compound, space group, method, cell volume per atom [Å^3/atom], expt.
SmAlO3, Pnma, RPBE, 11, volume = 10.46 Å³/atom (diffraction)
YNiC2, No. 38, revPBE, 12, -